Task: estimate the DFT-PBEsol result for Sr₂AlO₃H (I4mm).
Answer: theoretical minimum direct band gap 4.466 eV

Q: What does DFT-HSE06 give for MgLaZn₂In (F222)?
A: The cell volume per atom is 22.9 Å³ per atom.

Q: What does optPBE-vdW give for Sr₂ScBiO₆ (R-3)?
A: The cell volume per atom is 14.4 Å³ per atom.

Q: What does DFT-PBEsol give for rutile-type CrO₂ (remark: not the ground state)?
A: The electronic DOS in a window of about ±0.2 eV centered on the Fermi energy is 0.718 states/eV per atom and the maximum local spin moment is 1.476 μ_B.

Q: What does DFT-HSE06 give for Ge₅Si₃ (Cm) (-1% biaxial strain in the (010) plane)?
A: The lattice constant a is 12.96 angstrom, the cell parameter along the b axis is 3.967 angstrom, the lattice constant c is 6.770 angstrom, the calculated density is 4.335 g/cm^3, the ⟨dNN⟩ is 2.391 angstrom and the min. Si–1NN distance is 2.378 angstrom.

Q: What does DFT-HSE06 give for Zr₃Ge₃Ta₂C₂ (Fmmm)?
A: The E_f is 0.40 eV atom⁻¹.

When unstrained NaInSe2 (R-3m) is measured, the volume is 23.79 Å³/atom (diffraction).
Task: estimate the DFT (LDA) result for NaInSe2 (P-3m1) (-3% biaxial strain in the (0001) plane).
Answer: cell volume per atom 21.9 Å³ per atom

Task: estimate the PET-OMat-S+D3(BJ) (machine-learned potential) result for Ba₂SrAs₂ (P-3m1).
Answer: stiffness matrix element C44 18.29 GPa, Poisson's ratio (Voigt–Reuss–Hill average) 0.328, polycrystalline longitudinal sound velocity 3.208 km/s, polycrystalline transverse sound velocity 1.622 km/s and θD^el 164.1 K

Task: estimate the PET-OMat-S (machine-learned potential) result for Ti₂TaSn (Cmcm).
Answer: softest optical mode frequency at q = 0 (negative if unstable) 92.15 cm^-1

Task: estimate the DFT-HSE06 result for ScMoC2 (P63/mmc).
Answer: E_f -0.44 eV atom⁻¹

Q: What does DFT-HSE06 give for LuTaGe₄ (Amm2)?
A: The cell volume per atom is 18.1 Å³ per atom.

Q: What does SCAN give for ScYAl₂N₄ (P2/m)?
A: The theoretical energy gap is 1.03 eV.

Task: estimate the DFT (LDA) result for MgIrGa (I4mm) (+2% biaxial strain in the (001) plane).
Answer: softest optical mode frequency at q = 0 (negative if unstable) 162.4 cm^-1

Q: What does DFT-HSE06 give for Lu₃ZrO (Pm-3m)?
A: The theoretical energy gap is 0.00 eV.

Task: estimate the DFT-HSE06 result for MgNiCuZn (F-43m) (at 7.5 GPa) (remark: without LO-TO splitting).
Answer: top zone-centre optical mode 326 cm^-1

Task: estimate the PET-OMat-S (machine-learned potential) result for K₂SiCl₆ (Fm-3m).
Answer: modulus of rigidity (Hill average) 6.85 GPa, isotropic Young's modulus in the Voigt–Reuss–Hill (VRH) scheme 17.15 GPa, stiffness matrix element C11 18.23 GPa, stiffness matrix element C12 8.13 GPa, stiffness matrix element C44 8.40 GPa and Poisson's ratio (Voigt–Reuss–Hill average) 0.252

Task: estimate the BEEF-vdW result for Co₄Si (I4/m) (-1.5% uniaxial strain along [001], other dimensions held).
Answer: net magnetic moment μ 0.94 μ_B/atom

Task: estimate the r2SCANh result for RbCdP (P4/nmm) (on the lattice of KCdP).
Answer: theoretical energy gap 1.40 eV

Task: estimate the DFT-r2SCAN result for CdZrCu₄ (F-43m).
Answer: calculated density 8.867 g/cm^3, ⟨dNN⟩ 2.615 angstrom, lattice constant a 7.000 angstrom and average of the 16 shortest interatomic distances from the Cd site 2.934 angstrom

Q: What does r2SCAN+D3(BJ)-ATM give for BaPdGe₃ (I4mm)?
A: The electronic DOS in a window of about ±0.2 eV centered on the Fermi energy is 0.378 states/eV per atom.

Task: estimate the r2SCAN+rVV10 result for Pb2SrS3 (Immm).
Answer: theoretical energy gap 1.69 eV

Task: estimate the rev-vdW-DF2 result for Au₄H₄Se₃S (Cm) (remark: doubtful: it includes the strain energy of another functional's geometry).
Answer: mixing energy relative to AuHS and AuHSe in the Aem2 structure 6.301 meV per atom

Q: What does DFT-r2SCAN give for Ba₄PbO₅ (I4) (+2% biaxial strain in the (001) plane)?
A: The cell volume per atom is 21.2 Å³ per atom.

Task: estimate the MACE-MPA-0 (machine-learned potential) result for Ba₄Cd₂BiAs₃ (Cm).
Answer: modulus of rigidity (Hill average) 14.73 GPa, isotropic Young's modulus in the Voigt–Reuss–Hill (VRH) scheme 37.81 GPa, Γ-point frequency of the computational cell's topmost phonon branch 143.0 cm^-1, mixing energy relative to Ba₂CdBi₂ and Ba₂CdAs₂ in the Cmc21 structure 6.916 meV per atom, Poisson's ratio (Voigt–Reuss–Hill average) 0.283 and polycrystalline longitudinal sound velocity 2.935 km/s